Calculated properties

1. tetragonal K2MgSnTe4 [I-42m]: B3PW91 volume 35.6 Å³ per atom
2. tetragonal La4Fe2Zn2BC [I4/mmm]: GGA-PBEsol (remark: without LO-TO splitting) top optical phonon 723 cm⁻¹
3. monoclinic Ag2HgGeS2Te2 [C2], -4.5% [010] uniaxial strain: r²SCAN longest distance from Te to its first shell of neighbours 2.838 Å, mean transverse strain 1.877 %
4. cubic NaBaAs [F-43m]: HSE theoretical band gap 1.58 eV
5. orthorhombic Ti3C [Immm]: GGA-PBEsol energy of formation -0.47 eV per atom
6. Ti2S2SeTe [P3m1]: optB88-vdW bulk modulus 38 GPa
7. tetragonal ordered Zr0.5Ti0.5NiCuIn [P-4m2]: r²SCAN lowest optical phonon at the zone centre (negative if imaginary) 48.67 cm⁻¹
8. Ca3Li2Zn2P4 [P-3m1]: PET-OMat-S (machine-learned potential) shear modulus (Hill average) 41.99 GPa, Young's modulus (Hill average) 101.1 GPa, elastic constant C11 127.1 GPa, elastic constant C12 30.18 GPa, elastic constant C13 29.24 GPa, elastic constant C33 87.96 GPa
9. orthorhombic AgCd2GaSe2S2 [Fmm2]: r²SCAN (remark: doubtful) mean electronic relative permittivity 6.400, long-wavelength refractive index (mean over directions) 2.530
10. monoclinic Mg2C3 [C2/m], +2.4% [001] uniaxial strain: GGA-PBEsol lowest optical phonon at the zone centre (negative if imaginary) 228.9 cm⁻¹
11. orthorhombic ZnCd2Te3 [Cmc2_1]: HSE theoretical band gap 1.75 eV
12. cubic Mn3Pt [Pm-3m], ε_biax = +1% in the (110) plane: AM05 density of states within about 0.2 eV of the Fermi level 1.290 states/eV per atom, mean Fermi velocity 3.315 10⁵ m/s, spin polarisation near the Fermi level 15.63 %, largest spin moment on one atom 0.552 μB, energy relative to the unstrained cell 4.697 meV/atom, mean in-plane stress, positive in tension 6.498 GPa [experiment: Mn3Pt (Pm-3m): ordered moment = 3 μB (for Mn, give or take 0.3, at 77 K, by neutron diffraction, on a powder)]
13. KAlSbH [R3m]: r²SCAN (remark: without LO-TO splitting) top optical phonon 1606 cm⁻¹
14. rhombohedral ordered Mg0.2Cd0.4Zn0.4O [R3m], ε_biax = +2% in the (10-10) plane: r2SCAN+rVV10 theoretical band gap 0.57 eV
15. orthorhombic ordered In0.75Al0.25As0.25Sb0.75 [Amm2]: r2SCAN+SOC (remark: doubtful: the gap is so narrow that the bands may be crossed or inverted) theoretical band gap 0.02 eV
16. trigonal W2MoGeC4 [P3m1], ε_biax = -0.5% in the (11-20) plane: GGA-PBEsol lowest optical phonon at the zone centre (negative if imaginary) 44.88 cm⁻¹
17. tetragonal V2Co3Al [P4/mmm]: v2-sregTM density of states within about 0.2 eV of the Fermi level 0.570 states/eV per atom, spin polarisation near the Fermi level 83.77 %, largest spin moment on one atom 1.367 μB
18. HfSSe [P3m1], -2% biaxial strain in the (0001) plane: rVV10 (remark: without LO-TO splitting) top optical phonon 317 cm⁻¹
19. orthorhombic Li2ZrGeN2O2 [Pmm2]: r²SCAN (remark: doubtful: the cell and its end members may not have kept one structure) energy of mixing from LiGeNO and LiZrNO in the Pmmn structure 120.4 meV/atom
20. NaGeCl3 [R3c]: rSCAN volume 29.5 Å³ per atom
21. rhombohedral LuIn3GaN5 [R3m]: HSE density 7.337 g/cm³, mean distance to the nearest neighbour 2.099 Å, lattice constant a 3.480 Å, lattice constant c 42.68 Å, mean distance from the Lu site to its 4 nearest neighbours 2.170 Å
22. tetragonal NbZn2Ag [P4/mmm]: r2SCAN+SOC energy of formation -0.09 eV per atom
23. PbMn2I6 [C2/m]: optB88-vdW+U net moment 1.11 μB per atom
24. Cu7Ge [Fm-3m]: GFN1-xTB (tight binding) bulk modulus 76 GPa